AuTlSe₂ [I4̄m2, tetragonal], +0.5% (001) biaxial strain by optB88-vdW -> volume 26.9 Å³/atom
cuprite-type gold(I) oxide by DFT (LDA) -> volume 17.1 Å³/atom
TaNbN₂ [P6̄, hexagonal], -1.6% (0001) biaxial strain by PET-OMat-S (machine-learned potential) -> volume 11.4 Å³/atom
zinc-blende SiGe [F4̄3m, cubic], -0.75% (001) biaxial strain by DFT-PBE -> volume 21.9 Å³/atom
Ga₂AlNP₂ [Imm2, orthorhombic], external pressure of 20 GPa by DFT-PBE -> volume 14.7 Å³/atom
GeSnO2 [P4/nmm] by rev-vdW-DF2 -> volume 16.1 Å³/atom
Pd4GeSi3 [Pm], -1% biaxial strain in the (010) plane by DFT (r2SCAN) -> volume 15.0 Å³/atom
CdZnSeTe [P3m1] by DFT-PBEsol -> volume 28.1 Å³/atom
HgZn₅Se₃Te₃ [P3m1, trigonal] by PBE+U -> volume 27.1 Å³/atom
hcp nickel [P6₃/mmc, hexagonal], +3% (0001) biaxial strain by DFT-PBEsol -> volume 10.8 Å³/atom [observed: unstrained Ni (Fm-3m): volume 10.94 Å³/atom (diffraction)]
Zr2Fe [I4/mcm] by PET-OMat-S (machine-learned potential) -> volume 18.7 Å³/atom [observed: volume 19.01 Å³/atom (diffraction)]
hcp Pd [P63/mmc], at 6 GPa by DFT-PBEsol -> volume 14.3 Å³/atom [observed: Pd (Fm-3m) at ambient pressure: volume 14.71 Å³/atom (diffraction)]